Computed values

Formula  Symmetry  System  Functional  Remark  Result  lab value
S$_5$Ta  P2$_1$/m  -  HSE06+D3(BJ)  -  density of electronic states g(E) within roughly 0.4 eV on either side of the Fermi level 0.204 states/eV per atom  -
CCdN$_2$  I$\bar{4}$2d  (110) facet, t$_{film}$ = 10.3 Å  WC  -  electron affinity χ 3.47 eV  -
Ca$_4$GeS$_5$  I4  (100) facet, t$_{film}$ = 17.7 Å  PET-OMat-S (machine-learned potential)  -  surface energy σ 0.50 J/m^2  -
BaAg2InSe4  I-42m  (100) surface, 3.6 Å film  HSE  doubtful: it includes the strain energy of another functional's geometry  surface energy σ 0.32 J/m^2  -
Al$_4$CuRh$_5$  P4/mmm  (110) facet, t$_{film}$ = 8.4 Å  GGA-PBEsol  -  density of electronic states g(E) within roughly 0.2 eV on either side of the Fermi level 0.586 states/eV per atom  -
In2Al2N3P  Pm  neutral In-on-P antisite, 32-atom cell  r²SCAN  -  average outward relaxation of the first-neighbor shell around the defect -0.030 Å; maximum change in position of a host atom 1.111 Å  -
IrSbTe  P2$_1$3  (001) facet, t$_{film}$ = 6.4 Å  HSE  -  theoretical VBM–CBM gap 0.83 eV  -
ZrTiGe  I4/mmm  (001) surface, 22.3 Å film  HISS  -  workfunction 3.31 eV  -
Ba$_2$O$_6$TaZr  Fm$\bar{3}$m  -  r2SCAN+D3(BJ)-ATM  -  density of electronic states g(E) within roughly 0.4 eV on either side of the Fermi level 0.193 states/eV per atom  -
AsCeORu  P4/nmm  (100) facet, t$_{film}$ = 8.1 Å  GGA-PBEsol  -  workfunction 3.79 eV  -
V2CoNiSi2  R-3m  (11-20) surface, 5.7 Å film  GGA-PBEsol  -  surface energy σ 2.09 J/m^2  -
MnCoO4  Imma  -  r2SCAN+rVV10  -  total magnetic moment per atom 0.67 μB per atom  -
V2AlC  R3m  (11-20) surface, 5.8 Å film  GGA-PBEsol  -  workfunction 4.12 eV  -
CoMo$_2$NiSi$_2$  R3m  (11$\bar{2}$0) facet, t$_{film}$ = 7.7 Å  HSE  doubtful: it includes the strain energy of another functional's geometry  surface energy σ 2.01 J/m^2  -
Ba$_2$DyO$_6$Sb  Fm$\bar{3}$m  -  r²SCAN  -  average volume per atom 15.1 Å³ per atom  volume 14.98 Å³/atom (diffraction)
WNbV2C3  Cm  -  GGA-PBEsol  -  density of electronic states g(E) within roughly 0.4 eV on either side of the Fermi level 0.531 states/eV per atom  -
Ca2Cu4GaSi3  P-4m2  neutral Si vacancy (4-fold site), 30-atom cell  HSE  -  density of electronic states g(E) within roughly 0.4 eV on either side of the Fermi level 0.349 states/eV per atom  -
Mg2RuH6  Fm-3m  (111) surface, 7.6 Å film  HSE12  -  electron affinity χ 1.49 eV  -
Ba$_2$NiZn  R3m  (11$\bar{2}$0) facet, t$_{film}$ = 8.7 Å  HSE  doubtful: it includes the strain energy of another functional's geometry  surface energy σ 0.43 J/m^2  -
MoSe$_{10}$Ta$_4$  Cm  -  rev-vdW-DF2  -  density of electronic states g(E) within roughly 0.4 eV on either side of the Fermi level 0.547 states/eV per atom  -
At$_2$Cl$_2$Cs$_2$Pb  I4/mmm  (100) facet, t$_{film}$ = 8.5 Å  GGA-PBEsol  -  surface energy σ 0.15 J/m^2  -
CuFeO  P4/nmm  (100) facet, t$_{film}$ = 11.3 Å  GGA-PBEsol  not the ground state  mean distance to the closest neighbouring atom 1.960 Å; slab thickness between the outermost nuclei 9.686 Å; closest atom–atom distance 1.834 Å  -
RuO2  P42/mnm  (110) surface, 12.6 Å film  GGA-PBEsol  -  density of electronic states g(E) within roughly 0.2 eV on either side of the Fermi level 0.655 states/eV per atom  -
TaSn3S7Se  P3m1  -  TM  -  density of electronic states g(E) within roughly 0.4 eV on either side of the Fermi level 0.188 states/eV per atom  -